Computed values

In₂AlP₂As (010) surface in Cm, 6.2 Å thick
functional: PBE+D3
VBM depth below vacuum: 5.20 eV

GaSe in C2/m, sheet, 3 layers thick
functional: DFT-LDA
VBM depth below vacuum: 5.13 eV
experimental value: GaSe (P-6m2): ionisation energy 5.4 eV (ultraviolet photoemission in ultrahigh vacuum)

Si3H, sheet, with Br for the outermost H
functional: r²SCAN
VBM depth below vacuum: 5.52 eV

CaCdGeP₂ (112̄0) surface in P6₃mc, 7.9 Å thick
functional: GGA-PBE
VBM depth below vacuum: 4.59 eV

ordered Ga₀.₅Al₀.₅Sb (112̄0) surface in P3m1, 4.4 Å thick
functional: BLYP+D3
VBM depth below vacuum: 4.78 eV

rock-salt AgCl (001) surface, 21.8 Å thick
functional: PBE0@PBE
VBM depth below vacuum: 6.85 eV
experimental value: AgCl (Fm-3m): ionisation energy 6 eV (photoemission threshold)

Ca₂NI (112̄0) surface in R3̄m, 7.5 Å thick
functional: GGA-PBEsol
VBM depth below vacuum: 3.50 eV

GeO₂, (101) film, ~7 Å thick, outermost O replaced by Se
functional: DFT-LDA
VBM depth below vacuum: 5.45 eV

Ga₃SeS₂ in C2/m, sheet, 1L
functional: PBE+D3(BJ)
VBM depth below vacuum: 6.08 eV

BaCl₂, (001) film, ~9 Å thick, outermost Cl replaced by Br
functional: DFT-LDA
VBM depth below vacuum: 7.05 eV

ordered GaSe₀.₅S₀.₅ (100) surface in Pmn2₁, 7.5 Å thick
functional: DFT-LDA
VBM depth below vacuum: 5.83 eV

ordered Hf₀.₅Zr₀.₅O₂ (100) surface in Pmmn, 5.4 Å thick
functional: GGA-PBEsol
VBM depth below vacuum: 4.72 eV

HfMoN₂O₂ (110) surface in C2/m, 11.2 Å thick
functional: r2SCAN+rVV10
VBM depth below vacuum: 6.21 eV

Ag₂S (100) surface in P4₃2₁2, 4.5 Å thick
functional: r²SCAN
VBM depth below vacuum: 5.10 eV

TiGeO₄ (001) surface in P2₁/c, 9.8 Å thick
functional: optB88-vdW
VBM depth below vacuum: 7.00 eV

BiInSe₂Te in R3m, sheet, 3 layers thick
functional: HSE06@PBE
remark: doubtful
VBM depth below vacuum: 5.61 eV